{"compound": "Sc₂O₂S (scandium oxysulfide)", "space_group": "#194", "system": "titanium substitutional on scandium (Ti_Sc), 1 of 12 replaced", "method": "PBE", "highest spin moment of any atom [Bohr magnetons]": 0.932}
{"compound": "rutile-type vanadium(II) fluoride", "system": "(001) slab, 4.9 Å thick film", "method": "PBEsol", "highest spin moment of any atom [Bohr magnetons]": 2.184}
{"compound": "ordered V₂CoNiSi₀.₅Ge₁.₅", "space_group": "#42", "method": "r2SCAN", "highest spin moment of any atom [Bohr magnetons]": 0.861}
{"compound": "BiI3-type vanadium(III) bromide", "system": "2D form, 2 layers thick", "method": "r2SCAN", "highest spin moment of any atom [Bohr magnetons]": 1.845}
{"compound": "ordered FeSe₀.₅Te₀.₅", "space_group": "#129", "system": "2D form, 1-layer-thick film", "method": "PBE+D3(BJ)", "highest spin moment of any atom [Bohr magnetons]": 1.804}
{"compound": "rutile titanium dioxide", "space_group": "#136", "system": "vanadium substitutional on titanium, 1 of 8 replaced", "method": "LDA+U", "highest spin moment of any atom [Bohr magnetons]": 0.959}
{"compound": "AuBe5-type ZrNi5", "space_group": "F-43m", "method": "PBEsol", "highest spin moment of any atom [Bohr magnetons]": 0.171}
{"compound": "EuAg₅", "space_group": "#191", "method": "r2SCAN", "highest spin moment of any atom [Bohr magnetons]": 6.577}
{"compound": "rutile-type silica", "system": "neutral silicon vacancy defect (Vac_Si), supercell size: 48 atoms", "method": "r2SCAN", "highest spin moment of any atom [Bohr magnetons]": 0.407}
{"compound": "wolframite nickel tungstate", "experiment": "ordered moment = 2.25 μB (single crystal, for Ni, single-crystal neutron diffraction)", "method": "HSE06", "highest spin moment of any atom [Bohr magnetons]": 1.712}
{"compound": "WTi₃O₈", "space_group": "#21", "method": "PBEsol", "highest spin moment of any atom [Bohr magnetons]": 0.326}
{"compound": "ordered Ga₀.₅Al₀.₅N", "space_group": "#156", "system": "neutral gallium vacancy defect (Vac_Ga), supercell size: 36 atoms", "method": "PBE", "highest spin moment of any atom [Bohr magnetons]": 0.603}
{"compound": "ErVO₄ (erbium orthovanadate)", "space_group": "#141", "method": "HSE06", "highest spin moment of any atom [Bohr magnetons]": 2.965}
{"compound": "CuCrS₂ (copper chromium disulfide)", "space_group": "#160", "system": "(112̄0) slab, 3.5 Å thick film", "method": "PBE", "highest spin moment of any atom [Bohr magnetons]": 3.063}
{"compound": "MnBiSbTe4", "space_group": "R3m", "system": "sheet, 1 layer", "method": "LDA", "highest spin moment of any atom [Bohr magnetons]": 4.540}
{"compound": "InCr3O4Cl4", "space_group": "Pmm2", "system": "sheet, 2 layers", "method": "LDA+U", "highest spin moment of any atom [Bohr magnetons]": 2.981}